First-principles data

According to DFT-LDA, Sb4S3 in R-3m (remark: doubtful: it relaxed to a cell whose proportions differ from the given one's by over 8%) has a volume of 24.8 Å³/atom. At the PET-MAD-S 1.6 (machine-learned potential) level, CdZrF$_6$ (cadmium hexafluorozirconate) in R$\bar{3}$ (remark: doubtful: it relaxed to a cell whose proportions differ from the given one's by over 8%) shows a volume of 16.5 Å³/atom. At the GGA-PBEsol level, IrO$_3$ (iridium trioxide) in R$\bar{3}$c ((11$\bar{2}$0) biaxial strain, ε = +1%) shows a volume of 10.8 Å³/atom. At the r2SCAN meta-GGA level, Rb2KNF6 in Fm-3m shows a volume of 15.8 Å³/atom. At the HSE06 hybrid DFT level, Bi2O2S in Pnnm (at 3 GPa) (remark: doubtful: the cell's symmetry or starting geometry may have kept it from a lower structure) shows a volume of 17.0 Å³/atom. According to MACE-MPA-0 (machine-learned potential), CuInMg$_2$Se$_4$ in P1 (Cm ordering, 46% unlike pairs) has a volume of 26.2 Å³/atom. According to SOGGA, CoIr$_2$PdSi$_2$ in P3m1 ((0001) biaxial strain, ε = -3%) has a volume of 12.6 Å³/atom. At the GGA-PBEsol level, Cu$_9$Mn$_2$Sb in P4/mmm (at 4.5 gigapascals) shows a volume of 12.4 Å³/atom. According to r2SCAN meta-GGA, Ta$_3$W$_{13}$ in Amm2 (under uniaxial strain of +2% in the [010] direction) has a volume of 16.4 Å³/atom. According to rMS-RPBEl, Ti3AuIn2 in P4/mmm has a volume of 18.3 Å³/atom. At the r²SCAN+D3(BJ) level, Cl$_3$CoLi in Cmc2$_1$ (ferromagnetic configuration) shows a volume of 21.0 Å³/atom. At the r2SCAN meta-GGA level, As$_2$In$_4$NP in P3m1 (at 4 gigapascals) shows a volume of 23.1 Å³/atom. According to GGA-PBEsol, B1 strontium oxide has a volume of 16.9 Å³/atom. In experiments on SrO (Fm-3m), the volume is 17.19 Å³/atom (298 K, diffraction). According to PET-OMat-S (machine-learned potential), triclinic bismuth niobate ((010) biaxial strain, ε = +1%) has a volume of 14.4 Å³/atom. Experiment gives unstrained BiNbO4 (P-1) a volume of 13.55 Å³/atom (diffraction). At the rev-vdW-DF2 level, CuScTe$_2$ in P$\bar{4}$m2 shows a volume of 29.1 Å³/atom. At the HSE06 hybrid DFT level, AuSr$_4$Zn$_3$ in Pmm2 shows a volume of 32.0 Å³/atom. According to MACE-MPA-0 (machine-learned potential), CaCo$_2$Sn$_7$ in I4/mmm has a volume of 22.5 Å³/atom. According to r2SCAN meta-GGA, MoO$_{12}$Sb$_6$ in R$\bar{3}$ has a volume of 16.3 Å³/atom. According to BEEF-vdW, C$_5$H$_6$O$_2$ in P2$_1$/c has a volume of 9.8 Å³/atom. Experimentally, C5H6O2 (P21/c) has a volume of 9.14 Å³/atom (163 K, diffraction). At the revPBE0 level, In2Al4P3As3 in P3m1 shows a volume of 23.6 Å³/atom. At the GGA-PBEsol level, InBi (indium bismuthide) in P6$_3$/mmc shows a volume of 30.1 Å³/atom. In the lab, InBi (P4/nmm) shows a volume of 29.88 Å³/atom (diffraction). According to r2SCAN meta-GGA, CaIrO$_3$ (calcium iridate) in P6$_3$22 (at 4 gigapascals) has a volume of 13.1 Å³/atom. In the lab, CaIrO3 (Cmcm) at ambient pressure shows a volume of 11.34 Å³/atom (diffraction). According to r2SCAN meta-GGA, AlCo$_3$Mo$_2$ in P4/mmm has a volume of 12.2 Å³/atom. At the MS1 level, tetragonal SiS2 in I-42d shows a volume of 23.0 Å³/atom. In the lab, SiS2 (I-42d) shows a volume of 21.34 Å³/atom (diffraction). According to r2SCAN meta-GGA, Pb$_6$STe$_5$ in C2/m has a volume of 33.4 Å³/atom. At the EAM (force field) level, Co$_3$FeNi$_3$ in P6$_3$/m ((0001) biaxial strain, ε = -1.2%) shows a volume of 10.9 Å³/atom. According to HSE06+D3, AlGaS$_2$Se in Cmc2$_1$ ((010) biaxial strain, ε = -0.8%) has a volume of 20.7 Å³/atom. At the HSE06 hybrid DFT level, Al$_2$O$_6$Te in P$\bar{3}$1m shows a volume of 9.2 Å³/atom. According to PET-OMat-S (machine-learned potential), Al$_6$Cu$_3$Fe$_6$Mn in C2 has a volume of 12.1 Å³/atom. According to r2SCAN meta-GGA, HgMgSb$_4$Sn$_2$ in I$\bar{4}$ has a volume of 34.9 Å³/atom. According to WC, CrNaSe$_2$ in P$\bar{3}$m1 (at 1.5 gigapascals) has a volume of 19.8 Å³/atom. In experiments on CrNaSe2 (R-3m) at ambient pressure, the volume is 20.34 Å³/atom (4 K, diffraction). At the mBEEF level, Cd$_2$PbSnTe$_4$ in Pmmm shows a volume of 30.4 Å³/atom.